When alpha-AlH3 (biaxially strained by +0.75% in the (0001) plane) is calculated with HSE06@PBE, the computed smallest direct gap is 3.751 eV. In experiments on unstrained AlH3 (R-3c), the optical gap is 3.72 eV (powder, UV-vis diffuse reflectance absorption edge). We ran hybrid DFT (HSE06) on antiperovskite Sr3NSb in Pm-3m (+2.4% biaxial strain in (111), no Poisson relaxation) and found that its computed smallest direct gap is 0.971 eV. Experimentally, unstrained Sr3NSb (Pm-3m) has a band gap of 1.15 eV (powder, diffuse reflectance). When AlBP2 in P3m1 (+3% strain along [1-100], no Poisson relaxation) is calculated with DFT (PBE), the computed smallest direct gap is 0.920 eV. We ran DFT (LDA) on SrHgO2 in R-3m (+1.5% biaxial strain in the (0001) plane, other dimensions held) and found that its computed smallest direct gap is 2.920 eV. When Mg2Si in Fm-3m (+1.6% uniaxial strain along [111]) is calculated with B3LYP, the computed smallest direct gap is 2.937 eV. Experiment gives unstrained Mg2Si (Fm-3m) a smallest direct gap of 2.17 eV (roughly, at 77 K, by reflectivity). We ran GW (G₀W₀@PBE) on AgAlS2 in P3m1 (uniaxial strain ∥ [0001]: +0.75%) and found that its computed smallest direct gap is 2.828 eV. Experiment gives unstrained AgAlS2 (I-42d) a band gap of 3.13 eV (single crystal, room-temperature gap). When YGaN2 in P3m1 is calculated with DFT (LDA), the computed smallest direct gap is 1.288 eV. We ran HSE06@PBE on In2AlN3 in P-3m1 (uniaxial strain ∥ [0001]: +2.4%) and found that its computed smallest direct gap is 1.904 eV. We ran hybrid DFT (HSE06) on Al2PSb in P-4m2 (+0.75% uniaxial strain along [001]) and found that its computed smallest direct gap is 1.227 eV. When GaAlN2 in R3m is calculated with PBE0@PBE, the computed smallest direct gap is 4.648 eV. We ran PBE0@PBE on NaNbO2 in P63/mmc and found that its computed smallest direct gap is 3.078 eV. When Li2O in Fm-3m (+1.5% shear strain between [001] and [110]) is calculated with GW (G₀W₀@PBE), the computed smallest direct gap is 7.845 eV. When ordered Sc0.5Ga0.5N in R-3m is calculated with WC, the computed smallest direct gap is 2.854 eV. We ran HSE06@PBE on MgGeN2 in I-42d and found that its computed smallest direct gap is 3.908 eV. Experimentally, MgGeN2 (Pna21) has a band gap of 4.28 eV (film, optical transmittance). When gahnite (ZnAl2O4) (at a pressure of 12 GPa) is calculated with optB88-vdW, the computed smallest direct gap is 4.687 eV. We ran DFT (PBE) on zinc-blende AlP in F-43m and found that its computed smallest direct gap is 3.224 eV. When it is measured, the smallest direct gap is 3.56 eV (300 K). When CaGaSiH in P3m1 (biaxially strained by -1.5% in the (0001) plane) is calculated with GW (G₀W₀@PBE), the computed smallest direct gap is 1.949 eV. We ran hybrid DFT (HSE06) on wurtzite AlN (+2.4% biaxial strain in (0001), no Poisson relaxation) and found that its computed smallest direct gap is 4.923 eV. When unstrained AlN (wurtzite, P63mc) is measured, the band gap is 6.2 eV (298 K). We ran HSE06@PBE on spinel Mg2SiO4 (+1.6% biaxial strain in (001), no Poisson relaxation) and found that its computed smallest direct gap is 6.585 eV. When unstrained Mg2SiO4 (forsterite, Pnma) is measured, the band gap is 8.7 eV (300 K, normal-incidence specular reflectance). We ran MS2 on Sr2NCl in R-3m and found that its computed smallest direct gap is 2.053 eV. When matlockite-type CaFCl (biaxially strained by -1.5% in the (001) plane) is calculated with optB88-vdW, the computed smallest direct gap is 5.812 eV. When ordered Cd0.5Zn0.5Se in R3m is calculated with r2SCAN+D3(BJ), the computed smallest direct gap is 1.242 eV. As measured, Cd0.5Zn0.5Se (alloy, F-43m) has a band gap of 2.1 eV (experimental value quoted from Adachi's 2009 compilation). We ran GW (G₀W₀@PBE) on antifluorite Na2Te (uniaxial strain ∥ [001]: -2%) and found that its computed smallest direct gap is 3.481 eV. We ran GW (G₀W₀@PBE) on antifluorite Na2Se (+3% strain along [001], no Poisson relaxation) and found that its computed smallest direct gap is 3.506 eV.